DFT-PBEsol predicts that YSc2Sb3 (I4/mmm) has a lattice constant a of 4.193 Å, a lattice constant c of 17.71 Å, a density of 5.803 g/cm³ and a mean distance to the nearest neighbour of 2.911 Å.

Measurements on unstrained K4OBr2 (I4/mmm) find a = 5.145, c = 16.527 Å (structure determination). DFT (r2SCAN) predicts that K4OBr2 (I4/mmm) (uniaxially strained by +1% along [110]) has a lattice constant a of 5.161 Å, a lattice constant c of 16.50 Å, a density of 2.510 g/cm³, a mean distance to the nearest neighbour of 2.782 Å, a shortest distance from Br to its first shell of neighbours of 3.323 Å and a longest distance from Br to its first shell of neighbours of 3.680 Å.

DFT (r2SCAN) predicts that IrCu4Ag (P3m1) has a lattice constant a of 2.651 Å, a lattice constant c of 12.92 Å, a density of 11.70 g/cm³, a mean distance to the nearest neighbour of 2.560 Å, a shortest distance from Ir to its first shell of neighbours of 2.632 Å and a longest distance from Ir to its first shell of neighbours of 2.929 Å.

When SO2 (Aea2) is measured, a = 6.07, b = 5.94, c = 6.14 Å (143 K, diffraction, on the paper's own axes). When unstrained SO2 (phase not stated) is measured, the density is 1.928 g/cm³ (82 K). HSE06+D3 predicts that SO2 (sulphur dioxide) (Aea2) (uniaxially strained by -2% along [010]) has a lattice constant a of 6.147 Å, a lattice constant b of 5.835 Å, a lattice constant c of 6.300 Å, a density of 1.883 g/cm³, a mean distance to the nearest neighbour of 1.423 Å and a shortest distance from S to its first shell of neighbours of 1.423 Å.

DFT (r2SCAN) gives HfTa2VO8 (C222) (external pressure of 12 GPa) a lattice constant a of 5.558 Å, a lattice constant b of 9.420 Å, a lattice constant c of 5.564 Å, a density of 8.201 g/cm³, a mean distance to the nearest neighbour of 1.975 Å and a shortest distance from O to its first shell of neighbours of 1.943 Å.

DFT (r2SCAN) gives TcPt3O6 (Cmmm) a lattice constant a of 6.743 Å, a lattice constant b of 9.798 Å, a lattice constant c of 3.426 Å, a density of 11.43 g/cm³, a mean distance to the nearest neighbour of 2.018 Å and a shortest distance from O to its first shell of neighbours of 1.980 Å.

In the lab, CsNiF3 (P63/mmc) shows a = 6.21 Å. DFT (r2SCAN) gives 2H-cesium nickel fluoride (moments aligned ferromagnetically) a lattice constant a of 6.232 Å, a lattice constant c of 5.203 Å, a density of 4.717 g/cm³ and a mean distance to the nearest neighbour of 2.234 Å.

hybrid DFT (HSE06) predicts that CsKTi2O12I2 (C2) (ε_biax = +1.6% in the (001) plane) has a lattice constant a of 14.11 Å, a lattice constant b of 9.092 Å, a lattice constant c of 5.113 Å, a density of 3.912 g/cm³, a mean distance to the nearest neighbour of 2.000 Å and a shortest distance from K to its first shell of neighbours of 2.931 Å.

hybrid DFT (HSE06) gives Sr3Nb2O8 (R-3m) a lattice constant a of 5.967 Å, a lattice constant c of 19.99 Å, a density of 4.661 g/cm³ and a mean distance to the nearest neighbour of 1.978 Å.

When unstrained Ti6O (P-31c) is measured, a = 5.14, c = 9.48 Å (diffraction). DFT (r2SCAN) gives Ti6O (P-31c) (ε_biax = -1% in the (0001) plane) a lattice constant a of 5.058 Å, a lattice constant c of 9.515 Å, a density of 4.776 g/cm³, a mean distance to the nearest neighbour of 2.085 Å, a shortest distance from O to its first shell of neighbours of 2.085 Å and a longest distance from O to its first shell of neighbours of 2.085 Å.

DFT (r2SCAN) predicts that MgInSnSb (P4mm) has a lattice constant a of 3.363 Å, a density of 6.114 g/cm³, a mean distance to the nearest neighbour of 3.178 Å, a shortest distance from Mg to its first shell of neighbours of 3.093 Å and a longest distance from Mg to its first shell of neighbours of 3.363 Å.

DFT (r2SCAN) gives Fe3Pd5 (Cmmm) (no spin) a lattice constant a of 7.509 Å, a lattice constant b of 7.590 Å, a lattice constant c of 3.707 Å, a density of 11.00 g/cm³ and a mean distance to the nearest neighbour of 2.583 Å.

hybrid DFT (HSE06) predicts that Na2MgHgF6 (R3) (R3-ordered, unlike-pair fraction 100%) has a lattice constant a of 5.645 Å, a lattice constant c of 14.71 Å, a density of 4.725 g/cm³ and a mean distance to the nearest neighbour of 2.082 Å.

DFT-PBEsol predicts that Ge3PO4F3 (P1) has a lattice constant a of 4.547 Å, a lattice constant b of 6.831 Å, a lattice constant c of 6.905 Å, a density of 3.447 g/cm³ and a mean distance to the nearest neighbour of 1.736 Å.

DFT (r2SCAN) gives CaRuO4 (I41/amd) a lattice constant a of 7.377 Å, a lattice constant c of 6.527 Å, a density of 3.837 g/cm³, a mean distance to the nearest neighbour of 1.872 Å, a shortest distance from Ru to its first shell of neighbours of 1.771 Å and a longest distance from Ru to its first shell of neighbours of 1.771 Å.

Experimentally, unstrained VTe2 (CdI2 type, P-3m1) has a = 3.689, c = 6.405 Å. rev-vdW-DF2 gives 1T-vanadium ditelluride (P-3m1) (uniaxially strained by -0.5% along [0001]) a lattice constant a of 3.621 Å, a lattice constant c of 6.517 Å, a density of 6.871 g/cm³, a mean distance to the nearest neighbour of 2.694 Å, a shortest distance from Te to its first shell of neighbours of 2.694 Å and a longest distance from Te to its first shell of neighbours of 2.694 Å.

When C8H6N2O2S4 (P-1) is measured, a = 4.733, b = 5.627, c = 10.879 Å (single crystal, 298 K, single-crystal X-ray diffraction, on the paper's own axes). r2SCAN+D3(BJ) gives C8H6N2O2S4 (P-1) a lattice constant a of 4.747 Å, a lattice constant b of 5.447 Å, a lattice constant c of 10.60 Å, a density of 1.796 g/cm³ and a mean distance to the nearest neighbour of 1.294 Å.

DFT (r2SCAN) predicts that MgPbSe2 (P4/mmm) has a lattice constant a of 4.174 Å, a lattice constant c of 5.896 Å, a density of 6.295 g/cm³ and a mean distance to the nearest neighbour of 2.948 Å.

DFT (r2SCAN) gives Hf2Nb2B3 (C2/m) a lattice constant a of 10.92 Å, a lattice constant b of 3.398 Å, a lattice constant c of 5.668 Å, a density of 9.280 g/cm³, a mean distance to the nearest neighbour of 2.282 Å and a β of the conventional cell of 101.8 °.

In the lab, Ag2CO3 (P21/m) shows a = 4.852, b = 9.549, c = 3.254 Å (295 K, synchrotron X-ray powder diffraction, on the paper's own axes). In the lab, unstrained Ag2CO3 (P21/m) shows a density of 6077 kg/m³, or 6.077 g/cm³ (298 K). hybrid DFT (HSE06) predicts that Ag2CO3 (silver carbonate) (P21/m) (uniaxially strained by +1% along [001]) has a lattice constant a of 3.397 Å, a lattice constant b of 9.672 Å, a lattice constant c of 5.026 Å, a density of 5.599 g/cm³, a mean distance to the nearest neighbour of 1.590 Å and a shortest distance from Ag to its first shell of neighbours of 2.200 Å.

DFT-PBEsol predicts that Pt7Ni4 (P-1) (ε_biax = +1% in the (010) plane) has a lattice constant a of 4.648 Å, a lattice constant b of 4.622 Å, a lattice constant c of 7.140 Å, a density of 17.68 g/cm³, a mean distance to the nearest neighbour of 2.643 Å and a shortest distance from Pt to its first shell of neighbours of 2.620 Å.

PBE+U gives Li2Co2TeO6 (C2/m) a lattice constant a of 5.362 Å, a lattice constant b of 9.043 Å, a lattice constant c of 5.246 Å and a β of the conventional cell of 109.9 °.

DFT (r2SCAN) predicts that CoAgAl2 (Fm-3m) (at 5 GPa) has a lattice constant a of 5.949 Å, a density of 6.965 g/cm³, a mean distance to the nearest neighbour of 2.576 Å, a shortest distance from Al to its first shell of neighbours of 2.576 Å, a longest distance from Al to its first shell of neighbours of 2.576 Å and a change in volume of -3.062 %.

DFT (r2SCAN) gives Fe4Si3Ge3 (C222) (uniaxially strained by +0.75% along [001]) a lattice constant a of 7.591 Å, a lattice constant b of 7.626 Å, a lattice constant c of 8.698 Å, a density of 6.932 g/cm³, a mean distance to the nearest neighbour of 2.258 Å and a shortest distance from Fe to its first shell of neighbours of 2.234 Å.

DFT (r2SCAN) predicts that In3Ga4AlAs8 (Pm) (ε_biax = +1% in the (010) plane) has a lattice constant a of 6.857 Å, a lattice constant b of 4.087 Å, a lattice constant c of 14.39 Å, a density of 5.144 g/cm³, a mean distance to the nearest neighbour of 2.498 Å and a shortest distance from In to its first shell of neighbours of 2.594 Å.

DFT-PBEsol predicts that Ca2Sn4BiSb3 (Pm) (external pressure of 8 GPa) has a lattice constant a of 4.383 Å, a lattice constant b of 4.426 Å, a lattice constant c of 12.56 Å, a density of 7.813 g/cm³, a mean distance to the nearest neighbour of 3.116 Å and a shortest distance from Bi to its first shell of neighbours of 3.111 Å.

DFT-PBEsol predicts that FeNi9Zn2 (P4/mmm) (ε_biax = -1% in the (001) plane) has a lattice constant a of 3.472 Å, a lattice constant c of 10.64 Å, a density of 9.256 g/cm³, a mean distance to the nearest neighbour of 2.450 Å, a shortest distance from Ni to its first shell of neighbours of 2.444 Å and a longest distance from Ni to its first shell of neighbours of 2.514 Å.

In the lab, W18O49 (P2/m) shows a = 18.318, b = 3.783, c = 14.028 Å (diffraction structure refinement, on the paper's own axes). In the lab, W18O49 (γ-tungsten oxide (WO2.72), monoclinic, P2/m) shows a density of 7.78 g/cm³ (X-ray). DFT (r2SCAN) predicts that W18O49 (P2/m) (-0.75% biaxial strain in the (001) plane) has a lattice constant a of 13.95 Å, a lattice constant b of 3.757 Å, a lattice constant c of 17.79 Å, a density of 7.784 g/cm³, a mean distance to the nearest neighbour of 1.880 Å and a shortest distance from W to its first shell of neighbours of 1.777 Å.

hybrid DFT (HSE06) gives In2AlGaSe6 (P1) a lattice constant a of 6.992 Å, a lattice constant b of 7.007 Å, a lattice constant c of 7.015 Å, a density of 4.792 g/cm³, a mean distance to the nearest neighbour of 2.413 Å and a shortest distance from Se to its first shell of neighbours of 2.322 Å.

DFT-PBEsol gives ZnNi5 (Cmmm) (uniaxially strained by -3% along [100]) a lattice constant a of 3.398 Å, a lattice constant b of 10.61 Å, a lattice constant c of 3.539 Å, a density of 9.339 g/cm³, a mean distance to the nearest neighbour of 2.427 Å and a shortest distance from Ni to its first shell of neighbours of 2.407 Å.

In experiments on Fe2Si (phase not stated), the density is 7 g/cm³. DFT (r2SCAN) predicts that Fe2Si (P-62m) has a lattice constant a of 6.333 Å, a lattice constant c of 2.991 Å, a density of 6.704 g/cm³ and a mean distance to the nearest neighbour of 2.346 Å.

Experimentally, C3H9ClSi (P21/m) has a = 6.292, b = 7.735, c = 6.745 Å (single crystal, 157 K, single-crystal X-ray diffraction, on the paper's own axes). HSE06+D3 predicts that C3H9ClSi (P21/m) has a lattice constant a of 6.265 Å, a lattice constant b of 7.626 Å, a lattice constant c of 6.556 Å, a density of 1.152 g/cm³, a mean distance to the nearest neighbour of 1.218 Å and a β of the conventional cell of 91.42 °.